Calculated properties

At the DFT (r2SCAN) level, the VW4Si10(010) surface (Fmmm) (t_film = 7.8 Å) shows a WF of 4.5 eV.
At the hybrid DFT (HSE06) level, the AuCu2Sn3(11-20) surface (R-3) (t_film = 3.6 Å) shows an electronic density of states near the Fermi level (within about 0.2 eV) of 0.497 states/eV per atom.
According to AM05, Ge substituting for Ir in B2 IrAl (Pm-3m) (1 in 16) (remark: doubtful: it includes the strain energy of another functional's geometry) has a ΔE_sub of 3.1 eV.
According to DFT (PBEsol), Cu10Al3ZnGa2 (Amm2) has a cell volume per atom of 12 Å^3/atom.
At the hybrid DFT (HSE06) level, Se_{S} (next to 6 Sr) in Sr3CaS4 (P4/mmm) (substituted fraction x = 1/16) shows a calculated largest Eg near the Fermi energy of 3.410 eV and a calculated occupied-unoccupied gap of 3.410 eV.
According to HISS, the (100) surface of B2NP (P-4m2) (4.3 Å film) has a calculated band gap of 0.0 eV.
According to HISS, neutral Ca_{Al} (site 2 of 3) in Ca2YAl9 (R-3m) (48-atom supercell) has an electronic density of states near the Fermi level (within about 0.4 eV) of 0.336 states/eV per atom.
At the DFT (r2SCAN) level, a neutral Ni vacancy in NiO2F (C2221) (32-atom cell) shows an average outward displacement of the defect's nearest neighbors of 0.052 angstrom and a maximum host-atom displacement of 0.128 angstrom.
At the DFT (r2SCAN) level, the (010) surface of TiPt2 (Immm) (7.5 Å film) shows a calculated band gap of 0.0 eV.
At the hybrid DFT (HSE06) level, the Sc2Co3Si(10-10) surface (P63/mmc) (t_film = 4.3 Å) shows a net spin moment of 0.8 μ_B/atom.
At the hybrid DFT (HSE06) level, the Ti2Co(100) surface (I4/mcm) (t_film = 11.6 Å) shows a calculated band gap of 0.0 eV. When bulk Ti2Co (Fd-3m) is measured, the band gap is 0 eV (a metal, no gap).
According to r2SCAN+SOC, neutral Ag_{i} in Ca3Pd7Ag2 (C2/m) (36-atom supercell) has an electronic density of states near the Fermi level (within about 0.4 eV) of 0.401 states/eV per atom.
According to LAK, HgS (Pmn21) has a median energy of optical transitions of 4.409 eV.
At the DFT (r2SCAN) level, neutral Hf_{S} (next to 3 Hf and 3 Sc) in Sc3HfC2S2 (P3m1) (32-atom supercell) shows an average outward displacement of the defect's nearest neighbors of 0.109 angstrom and a maximum host-atom displacement of 0.147 angstrom.
According to r2SCAN+SOC, neutral V_{Nb} (site 2 of 3) in Nb3Mo4 (R3m) (Mo-rich environment, 28 atoms per supercell) (remark: doubtful) has an E_form of 3.4 eV.
At the DFT (r2SCAN) level, La2Ni4GeP3 (P4mm) shows a lattice constant a of 4.036 angstrom and a length of lattice vector c of 9.773 angstrom.
At the DFT (r2SCAN) level, Zr4Ru (I4/m) shows a lattice constant a of 7.910 angstrom and a length of lattice vector c of 3.312 angstrom.
According to hybrid DFT (HSE06), La3Ni2Si3 (Cmcm) (remark: doubtful: it includes the strain energy of another functional's geometry) has an enthalpy of formation of -0.8 eV atom⁻¹.
According to MACE-MPA-0+D3(BJ) (machine-learned potential), a sheet of Hf3Zr2S2Se8 (Cm) (2 layers) has a cleavage energy Ecl of 0.5 J/m².
According to r2SCAN+SOC, Pb_{Sn} in Ag3In4Sn (P3m1) (substituted fraction x = 1/4) (remark: doubtful: the cells may differ in a second way, such as a distortion that only some of them made, so their differences needn't come from the stated change) has an electronic density of states near the Fermi level (within about 0.4 eV) of 0.368 states/eV per atom.
At the DFT (PBEsol) level, a neutral Pt vacancy (next to 8 Pt and 4 Ti) in TiPt6Ga (P4/mmm) (32-atom cell) shows an electronic density of states near the Fermi level (within about 0.4 eV) of 0.476 states/eV per atom.
According to DFT-LDA, Si_{Al} (next to 4 Sb) in In2AlAsSb2 (P3m1) (Si doping level: 25%) (remark: doubtful) has a M_tot per cell of 0.001 μB and a largest single-site spin moment (m_max) of 0.000 μB.
At the DFT (PBEsol) level, Mn substituting for Cr in Hf2CrN3 (P-3m1) (1 in 8) shows a ΔE_sub of 0.6 eV.
At the DFT (PBEsol) level, Sr3CaO4 (Pm-3m) shows a bulk modulus B0 of 98 GPa.